Simulation summary

[r2SCAN] CsNi2As2 in I4/mmm: calculated bandgap energy = 0.00 eV
[GW (G₀W₀@r2SCAN)] wurtzite CdS in P63mc: calculated bandgap energy = 2.42 eV; vs experimental value: band gap = 2.4 eV (greenockite)
[HSE06] Bi₄La₃Pt₃ in I-43d: calculated bandgap energy = 0.00 eV
[HSE06] Cu₃LuS₃ in R-3: calculated bandgap energy = 2.49 eV; vs experimental value: Cu3LuS3 (trigonal, P-3): band gap = 1.5 eV (thermal gap from conductivity)
[HSE06] Be₂FeO₃ in Cm: calculated bandgap energy = 3.60 eV
[r2SCAN+rVV10] Br₂Mn in P-1: calculated bandgap energy = 2.68 eV; vs experimental value: Br2Mn (P-3m1): band gap = 4.4 eV (film, 1 layer, 1.7 K, scanning tunnelling spectroscopy)
[r2SCAN+U] TlCoCl3 in Pm-3m: calculated bandgap energy = 3.09 eV
[DD-r2SCANH with spin-orbit coupling] K3AgO2 in R-3c: calculated bandgap energy = 5.03 eV
[HSE06] Ge₄P₄Ru in P1: calculated bandgap energy = 1.91 eV
[DD-r2SCANH with spin-orbit coupling] CaGeLi₂O₄ in I-42m: calculated bandgap energy = 8.00 eV
[r2SCANh] Li₃Mg₂O₆Ta in Fddd: calculated bandgap energy = 5.86 eV
[r2SCAN+U] FeO in P-4m2: calculated bandgap energy = 1.42 eV
[r2SCANh] Cs₂HfS₃ in C2/m: calculated bandgap energy = 3.04 eV
[r2SCAN] B₄CrMo in P-6m2: calculated bandgap energy = 0.00 eV
[PBE] CdErRh₂ in Fm-3m (remark: 4f levels left out): calculated bandgap energy = 0.00 eV
[r2SCAN] CoSnZr in P-62m: calculated bandgap energy = 0.00 eV